Relaxed structures from a DFT study of interstitial Ni in YOF (R-3m)

They can include metastable forms and reference structures, such as a clean host or a free molecule. Learned potentials proposed many of the starting structures, and made any amorphous part.

A periodic cell (F22NiO22Y22, charge +4), relaxed in DD-RSH-CAM with forces of up to 0.10 eV/Å left:
67
Lattice="7.5924 -6.5752 0 -7.5924 -2.1917 6.2998 -1.8981 -7.6711 -6.2998" pbc="T T T"
F 0.017 -8.67 -5.578
F 1.985 -12.037 -5.534
Y 1.8 -9.885 -4.808
Y 3.759 -13.209 -4.535
Y -1.891 -9.868 -4.529
O 3.777 -10.422 -4.025
O -1.901 -7.646 -3.975
O 0.06 -10.899 -3.932
Ni 3.789 -8.758 -3.141
O 0.085 -6.589 -2.355
O -3.812 -6.464 -2.351
O -0.014 -13.137 -2.311
O -1.91 -9.848 -2.297
O 2.342 -9.606 -2.274
O 5.248 -9.611 -2.285
O 3.798 -7.093 -2.256
O -5.725 -9.848 -2.229
Y -3.812 -10.934 -1.81
Y -5.742 -7.656 -1.756
Y -1.889 -7.657 -1.778
Y -0.078 -10.985 -1.731
Y 0.105 -4.43 -1.703
Y 3.793 -11.045 -1.451
Y 1.822 -7.624 -1.486
Y 5.776 -7.633 -1.477
F -1.814 -12.098 -0.753
F 0.055 -8.837 -0.754
F -3.803 -8.573 -0.775
F 1.811 -11.967 -0.678
F -7.703 -8.729 -0.689
F 2.014 -5.461 -0.729
F -1.817 -5.429 -0.732
F -0.028 -2.266 -0.704
F 3.805 -8.801 -0.334
F -3.809 -10.909 0.348
F -2.032 -14.246 0.747
F -5.791 -7.708 0.748
F -1.826 -7.742 0.692
F 0.093 -4.402 0.705
F -0.072 -10.868 0.763
F 1.8 -7.613 0.766
F 5.789 -7.585 0.771
F -3.806 -4.561 0.789
Y -1.841 -12.079 1.5
Y -3.805 -8.663 1.465
Y -7.719 -8.698 1.714
Y 0.06 -8.724 1.746
Y 3.794 -8.774 1.824
Y -5.719 -5.476 1.792
Y -1.866 -5.476 1.77
Y 1.901 -5.46 1.791
O -1.885 -3.284 2.244
O -5.254 -10.101 2.3
O -2.353 -10.097 2.293
O 1.893 -9.861 2.311
O -0.002 -6.571 2.324
O 3.792 -6.585 2.318
O -3.797 -6.669 2.365
O -7.694 -6.539 2.366
O -0.075 -8.809 3.946
O -5.708 -5.488 3.99
O -1.91 -5.452 3.995
Y -0.02 -6.577 4.523
Y -3.775 -6.501 4.549
Y -5.718 -3.265 4.543
F -1.999 -7.67 5.548
F -3.905 -4.451 5.544

A periodic cell (F22NiO22Y22, charge +4), relaxed in DD-RSH-CAM with forces of up to 0.16 eV/Å left:
67
Lattice="7.5924 -6.5752 0 -7.5924 -2.1917 6.2998 -1.8981 -7.6711 -6.2998" pbc="T T T"
F 0.143 -8.616 -5.521
Y 1.79 -9.946 -4.817
Y 3.748 -13.218 -4.531
Y -1.908 -9.87 -4.529
O 0.043 -10.926 -3.975
O -1.904 -7.664 -4.01
O 2.234 -7.694 -3.862
O 3.666 -10.602 -3.844
Ni 3.857 -8.75 -3.094
O 3.675 -6.865 -2.384
O -0.038 -13.148 -2.304
O -1.9 -9.88 -2.294
O -5.726 -9.848 -2.261
O 2.185 -9.824 -2.299
O 0.022 -6.55 -2.327
O -3.784 -6.545 -2.33
O 5.549 -9.758 -2.239
Y -3.818 -10.935 -1.772
Y -1.888 -7.695 -1.79
Y -0.068 -11.02 -1.738
Y -5.747 -7.673 -1.749
Y -0.011 -4.339 -1.737
Y 5.842 -7.644 -1.56
Y 3.878 -11.119 -1.49
Y 1.759 -7.538 -1.481
F 0.118 -8.877 -0.807
F -3.794 -8.676 -0.762
F -1.865 -12.073 -0.696
F 1.871 -12.028 -0.69
F -7.702 -8.708 -0.662
F -1.842 -5.496 -0.675
F 1.962 -5.452 -0.696
F 0.051 -2.169 -0.648
F 3.725 -8.737 -0.514
F -3.887 -10.948 0.526
F -1.806 -7.738 0.623
F -0.036 -10.932 0.71
F -5.738 -7.718 0.721
F 5.726 -7.618 0.721
F 0.034 -4.377 0.709
F 3.877 -4.361 0.72
F -2.069 -14.207 0.785
F 1.782 -7.615 0.753
F -3.792 -4.455 0.757
Y -3.72 -8.624 1.482
Y -1.809 -12.052 1.596
Y -7.698 -8.687 1.718
Y -0.018 -8.774 1.777
Y 3.78 -8.767 1.772
Y -5.706 -5.463 1.754
Y 1.868 -5.485 1.78
Y -1.862 -5.444 1.774
O -2.084 -9.954 2.311
O 1.879 -9.857 2.296
O -3.768 -6.614 2.304
O -0.032 -6.582 2.332
O 3.773 -6.577 2.309
O -7.655 -6.541 2.305
O -1.899 -3.259 2.28
O -0.026 -8.788 3.989
O -5.724 -5.489 3.97
O -1.925 -5.443 4.013
Y -0.04 -6.567 4.54
Y -3.805 -6.517 4.508
Y -5.695 -3.264 4.527
F -2.016 -7.709 5.508
F -3.899 -4.445 5.548

A periodic cell (F22NiO22Y22, charge -1, net moment 1 μB), relaxed in DD-RSH-CAM with forces of up to 0.22 eV/Å left:
67
Lattice="7.5924 -6.5752 0 -7.5924 -2.1917 6.2998 -1.8981 -7.6711 -6.2998" pbc="T T T"
F -0.031 -8.761 -5.62
Y -1.901 -9.86 -4.566
Y 3.784 -13.153 -4.549
Y 1.937 -9.818 -4.527
O 1.785 -7.605 -4.055
O -0.028 -10.963 -4.021
O 3.82 -11.007 -4.046
O -1.913 -7.673 -3.996
Ni 4.185 -8.984 -3.153
O -0.005 -13.16 -2.311
O -5.706 -9.856 -2.288
O -1.919 -9.866 -2.309
O 1.79 -9.928 -2.251
O 5.751 -9.898 -2.256
O -3.806 -6.589 -2.3
O -0.018 -6.576 -2.29
Y -0.029 -10.969 -1.764
Y -3.816 -10.939 -1.76
Y 1.975 -7.712 -1.79
Y 3.766 -10.982 -1.7
Y -5.696 -7.669 -1.733
Y -1.896 -7.672 -1.733
Y 5.701 -7.631 -1.7
Y 0.006 -4.404 -1.736
F -1.885 -12.071 -0.709
F 1.896 -12.086 -0.687
F -5.731 -12.043 -0.693
F -7.59 -8.759 -0.7
F -0.042 -8.771 -0.674
F -3.797 -8.746 -0.703
F -1.919 -5.503 -0.672
F 1.877 -5.451 -0.669
F 0.007 -2.163 -0.678
F 3.77 -8.761 -0.531
F -3.811 -10.952 0.54
F -1.87 -14.248 0.662
F 0.029 -10.983 0.663
F -5.684 -7.659 0.673
F -1.914 -7.657 0.704
F 1.868 -7.649 0.698
F 5.703 -7.648 0.692
F -3.811 -4.409 0.696
F -0.029 -4.374 0.682
F 3.791 -4.384 0.693
Y -1.802 -12.103 1.633
Y -7.622 -8.766 1.742
Y 0.003 -8.751 1.724
Y -5.674 -5.49 1.746
Y -1.914 -5.483 1.742
Y 1.896 -5.47 1.724
Y -3.811 -8.813 1.778
Y 3.779 -8.758 1.755
O -1.836 -9.855 2.249
O 1.895 -9.862 2.295
O -7.56 -6.587 2.286
O -3.8 -6.553 2.308
O -0.013 -6.558 2.291
O 3.786 -6.575 2.297
O -1.918 -3.278 2.277
O 0.012 -8.744 3.994
O -5.712 -5.462 4
O -1.894 -5.456 4.001
O -3.787 -8.635 4.066
Y -0.002 -6.574 4.532
Y -3.808 -6.529 4.574
Y -5.706 -3.282 4.561
F -1.865 -7.638 5.626

A periodic cell (F22NiO22Y22, charge -1, net moment 1 μB), relaxed in DD-RSH-CAM with forces of up to 0.11 eV/Å left:
67
Lattice="7.5924 -6.5752 0 -7.5924 -2.1917 6.2998 -1.8981 -7.6711 -6.2998" pbc="T T T"
F -0.068 -8.774 -5.627
Y -1.917 -9.862 -4.569
Y 3.779 -13.152 -4.54
Y 1.908 -9.82 -4.516
O 1.747 -7.6 -4.085
O -0.05 -10.969 -4.026
O 3.863 -11.004 -4.033
O -1.931 -7.676 -3.991
Ni 4.192 -9.005 -3.294
O -0.004 -13.166 -2.309
O -5.716 -9.855 -2.288
O -1.936 -9.864 -2.31
O 5.753 -9.905 -2.311
O -3.812 -6.585 -2.29
O -0.026 -6.572 -2.285
O 1.758 -9.979 -2.228
Y -0.06 -10.977 -1.77
Y -3.828 -10.927 -1.751
Y 2.046 -7.751 -1.831
Y 3.748 -10.998 -1.682
Y -5.699 -7.671 -1.719
Y -1.887 -7.669 -1.726
Y 5.696 -7.61 -1.689
Y 0.009 -4.414 -1.733
F -1.876 -12.081 -0.708
F 1.912 -12.109 -0.673
F -5.737 -12.019 -0.679
F -7.587 -8.764 -0.699
F -3.799 -8.752 -0.702
F -0.068 -8.782 -0.657
F -1.935 -5.488 -0.669
F 1.88 -5.424 -0.651
F -0.031 -2.165 -0.691
F 3.783 -8.768 -0.529
F -3.799 -10.958 0.55
F 0.051 -11.008 0.644
F -1.839 -14.243 0.657
F -5.665 -7.658 0.679
F -1.928 -7.659 0.721
F 1.88 -7.65 0.696
F 5.694 -7.641 0.689
F -3.819 -4.403 0.694
F -0.05 -4.371 0.676
F 3.805 -4.363 0.711
Y -1.697 -12.152 1.58
Y 0.006 -8.747 1.714
Y -5.652 -5.486 1.747
Y -1.917 -5.475 1.745
Y 1.894 -5.471 1.717
Y -7.636 -8.779 1.751
Y -3.824 -8.794 1.793
Y 3.768 -8.749 1.756
O -1.807 -9.891 2.252
O 1.889 -9.855 2.297
O -7.524 -6.599 2.281
O -0.014 -6.557 2.286
O 3.786 -6.568 2.302
O -3.797 -6.532 2.321
O -1.933 -3.273 2.279
O -0.002 -8.738 3.997
O -5.717 -5.451 4.008
O -1.889 -5.445 4.009
O -3.758 -8.572 4.099
Y -0.003 -6.575 4.528
Y -3.812 -6.494 4.592
Y -5.721 -3.277 4.567
F -1.834 -7.627 5.659

A periodic cell (F22NiO22Y22), relaxed in DD-RSH-CAM with forces of up to 0.15 eV/Å left:
67
Lattice="7.5924 -6.5752 0 -7.5924 -2.1917 6.2998 -1.8981 -7.6711 -6.2998" pbc="T T T"
F 0.011 -8.523 -5.63
Y 3.799 -13.162 -4.551
Y -1.962 -9.83 -4.613
Y 1.96 -9.829 -4.617
O -0.005 -10.952 -4.335
O 3.816 -10.945 -4.008
O -1.911 -7.668 -4.004
O 1.919 -7.665 -3.989
O -0.001 -13.067 -2.359
O -1.841 -9.885 -2.355
O 1.841 -9.919 -2.352
O 5.674 -9.883 -2.297
O -5.7 -9.844 -2.297
O -3.82 -6.579 -2.32
O -0.026 -6.583 -2.315
Y 3.779 -10.97 -1.762
Y -3.766 -10.944 -1.765
Y -5.705 -7.655 -1.767
Y -1.907 -7.685 -1.76
Y 1.886 -7.714 -1.767
Y 5.686 -7.664 -1.754
Y -0.01 -10.955 -1.745
Y -0.064 -4.419 -1.685
F -7.592 -8.649 -0.753
F -1.905 -12.053 -0.699
F 1.896 -12.063 -0.652
F -5.489 -11.949 -0.682
F -3.771 -8.773 -0.726
F -0.017 -8.753 -0.697
F 3.755 -8.794 -0.732
F 1.88 -5.73 -0.671
F -1.973 -5.536 -0.742
F -0.185 -2.083 -0.678
Ni 1.896 -3.29 0.011
F -0.003 -10.954 0.645
F -1.858 -14.22 0.728
F -3.724 -10.906 0.738
F -5.682 -7.687 0.691
F -1.931 -7.668 0.724
F 5.605 -7.653 0.722
F -0.21 -4.492 0.681
F 3.977 -4.496 0.675
F -3.795 -4.389 0.691
F 1.893 -7.797 0.751
Y -5.692 -5.485 1.727
Y 1.89 -5.549 1.686
Y -1.884 -12.043 1.756
Y -3.792 -8.76 1.757
Y 0.007 -8.791 1.762
Y 3.777 -8.787 1.762
Y -7.585 -8.73 1.763
Y -1.932 -5.498 1.762
O -1.879 -9.861 2.317
O 0 -6.601 2.292
O 3.766 -6.596 2.303
O -7.537 -6.522 2.349
O -1.919 -3.282 2.308
O 1.896 -9.955 2.357
O -3.863 -6.554 2.35
O -3.789 -8.77 4
O 0.026 -8.751 3.992
O -1.883 -5.491 3.988
O -5.692 -5.492 4.354
Y 0.015 -6.56 4.534
Y -3.737 -6.611 4.611
Y -5.691 -3.225 4.611
F -1.811 -7.695 5.576

A periodic cell (F22NiO22Y22), relaxed in DD-RSH-CAM:
67
Lattice="7.5924 -6.5752 0 -7.5924 -2.1917 6.2998 -1.8981 -7.6711 -6.2998" pbc="T T T"
F 0.016 -8.527 -5.634
Y -1.973 -9.828 -4.578
Y 1.967 -9.825 -4.579
Y 3.795 -13.158 -4.546
O -0.007 -10.949 -4.188
O 3.807 -10.943 -3.999
O -1.917 -7.676 -3.996
O 1.919 -7.67 -3.98
O -0.002 -13.09 -2.338
O -1.866 -9.872 -2.33
O 1.866 -9.905 -2.327
O 5.678 -9.882 -2.305
O -5.705 -9.845 -2.299
O -3.826 -6.578 -2.315
O -0.026 -6.581 -2.324
Y -0.009 -10.954 -1.762
Y -3.777 -10.948 -1.754
Y -1.911 -7.676 -1.753
Y 1.892 -7.702 -1.756
Y 5.691 -7.665 -1.757
Y 3.786 -10.97 -1.748
Y -5.709 -7.658 -1.749
Y -0.073 -4.426 -1.724
F -7.598 -8.666 -0.758
F -1.965 -5.532 -0.752
F -1.913 -12.056 -0.702
F -5.491 -11.96 -0.68
F -3.776 -8.774 -0.723
F 3.768 -8.781 -0.731
F -0.011 -8.746 -0.705
F 1.878 -5.722 -0.667
F -0.183 -2.082 -0.678
F 1.899 -12.065 -0.643
Ni 1.896 -3.29 0.005
F -0.006 -10.953 0.64
F -1.873 -14.235 0.727
F -3.735 -10.91 0.749
F -5.688 -7.696 0.7
F -1.923 -7.669 0.72
F 5.612 -7.649 0.734
F -0.208 -4.483 0.675
F 3.974 -4.497 0.672
F -3.786 -4.385 0.696
F 1.899 -7.778 0.756
Y -1.891 -12.05 1.743
Y -3.788 -8.764 1.75
Y 0.01 -8.785 1.746
Y 1.892 -5.558 1.721
Y 3.777 -8.779 1.758
Y -7.592 -8.738 1.754
Y -5.689 -5.488 1.752
Y -1.922 -5.495 1.75
O -1.873 -9.865 2.311
O 1.896 -9.931 2.336
O -3.835 -6.568 2.327
O 0.005 -6.597 2.295
O 3.767 -6.591 2.317
O -7.562 -6.534 2.325
O -1.919 -3.277 2.318
O -3.782 -8.765 3.992
O 0.026 -8.756 3.979
O -1.881 -5.495 3.978
O -5.692 -5.495 4.197
Y 0.015 -6.568 4.54
Y -3.726 -6.614 4.574
Y -5.693 -3.215 4.577
F -1.819 -7.698 5.564

A periodic cell (F22NiO22Y22, charge +4), relaxed in r2SCAN with forces of up to 0.17 eV/Å left:
67
Lattice="7.5924 -6.5752 0 -7.5924 -2.1917 6.2998 -1.8981 -7.6711 -6.2998" pbc="T T T"
F 1.989 -12.039 -5.558
F 0.043 -8.669 -5.587
Y 1.808 -9.898 -4.797
Y 3.761 -13.202 -4.54
Y -1.894 -9.869 -4.54
O 0.059 -10.908 -3.961
O 3.781 -10.525 -3.953
O 2.275 -7.871 -3.971
O -1.894 -7.648 -3.992
Ni 3.784 -8.755 -3.127
O -0.017 -13.133 -2.303
O -1.892 -9.853 -2.29
O 5.391 -9.681 -2.281
O 2.261 -9.644 -2.284
O 3.791 -6.97 -2.303
O 0.067 -6.566 -2.338
O -3.807 -6.493 -2.333
O -5.723 -9.851 -2.24
Y -3.808 -10.936 -1.789
Y -1.888 -7.668 -1.768
Y -0.048 -10.975 -1.741
Y -5.745 -7.663 -1.747
Y 0.031 -4.381 -1.72
Y 3.805 -11.063 -1.486
Y 1.81 -7.596 -1.489
Y 5.776 -7.621 -1.493
F -1.845 -12.077 -0.755
F -3.799 -8.635 -0.77
F 1.835 -11.987 -0.674
F 0.042 -8.814 -0.736
F -7.689 -8.725 -0.682
F -1.843 -5.461 -0.698
F 2.001 -5.453 -0.687
F -0.002 -2.223 -0.669
F 3.799 -8.759 -0.427
F -3.814 -10.943 0.434
F -2.031 -14.243 0.723
F -0.056 -10.886 0.723
F -5.769 -7.725 0.731
F -1.84 -7.735 0.679
F 0.061 -4.394 0.689
F 1.817 -7.642 0.771
F 5.757 -7.608 0.776
F -3.805 -4.487 0.778
Y -1.841 -12.085 1.511
Y -3.793 -8.649 1.495
Y -7.692 -8.713 1.713
Y 3.787 -8.775 1.799
Y 0.024 -8.746 1.752
Y -5.718 -5.472 1.772
Y -1.868 -5.464 1.76
Y 1.891 -5.471 1.772
O -2.249 -10.051 2.325
O 1.876 -9.867 2.306
O -3.798 -6.64 2.334
O -0.012 -6.577 2.311
O 3.786 -6.577 2.307
O -7.682 -6.543 2.326
O -1.884 -3.28 2.258
O -0.067 -8.799 3.968
O -5.729 -5.494 3.997
O -1.921 -5.464 4.008
Y -0.024 -6.57 4.536
Y -3.794 -6.528 4.544
Y -5.711 -3.268 4.552
F -3.887 -4.443 5.538
F -1.993 -7.672 5.577

A periodic cell (F22NiO22Y22, charge +2, net moment 2 μB), relaxed in DD-RSH-CAM:
67
Lattice="7.5924 -6.5752 0 -7.5924 -2.1917 6.2998 -1.8981 -7.6711 -6.2998" pbc="T T T"
F 0.013 -8.786 -5.62
Y -1.908 -9.77 -4.726
Y 3.779 -13.148 -4.535
Y 1.862 -9.878 -4.548
O -0.187 -11.066 -4.025
O 3.774 -10.964 -4.011
O -1.909 -7.713 -3.978
O 1.875 -7.692 -3.989
O -0.196 -13.044 -2.288
O -1.911 -10.089 -2.29
O -5.674 -9.867 -2.328
O 1.869 -9.885 -2.322
O 5.676 -9.874 -2.286
O -3.826 -6.598 -2.311
O -0.021 -6.58 -2.303
Y 3.791 -10.963 -1.765
Y -1.912 -7.7 -1.762
Y 1.893 -7.664 -1.76
Y 5.658 -7.686 -1.77
Y -0.014 -4.391 -1.772
Y -5.726 -7.657 -1.748
Y -3.891 -10.914 -1.589
Y 0.076 -10.907 -1.59
F -5.702 -12.081 -0.707
F 1.883 -12.083 -0.704
F -7.572 -8.767 -0.723
F -3.792 -8.758 -0.714
F -0.034 -8.757 -0.714
F 3.769 -8.768 -0.704
F -1.971 -5.54 -0.731
F 1.958 -5.516 -0.731
F -0.02 -2.103 -0.739
F -1.918 -12.074 -0.516
F -0.004 -4.378 0.503
F -1.903 -14.344 0.723
F -3.881 -10.939 0.719
F 0.038 -10.904 0.717
F -5.693 -7.68 0.69
F -1.889 -7.693 0.702
F 1.867 -7.694 0.693
F 5.65 -7.687 0.709
F -3.808 -4.368 0.683
F 3.784 -4.373 0.697
Y -1.996 -5.542 1.577
Y 1.97 -5.539 1.58
Y -3.82 -8.786 1.748
Y 3.803 -8.794 1.733
Y -0.013 -8.749 1.747
Y -1.913 -12.058 1.758
Y -7.586 -8.765 1.758
Y -5.715 -5.482 1.751
O -1.901 -9.868 2.29
O 1.903 -9.85 2.298
O -7.605 -6.576 2.273
O -3.791 -6.561 2.308
O 3.754 -6.586 2.314
O -0.011 -6.362 2.275
O -1.728 -3.405 2.273
Ni -0.012 -4.388 3.143
O -3.804 -8.758 3.978
O -0.013 -8.741 3.963
O -5.696 -5.49 4
O -1.733 -5.385 4.011
Y -3.78 -6.574 4.535
Y -5.699 -3.301 4.52
Y -0.012 -6.681 4.711
F -1.93 -7.668 5.608
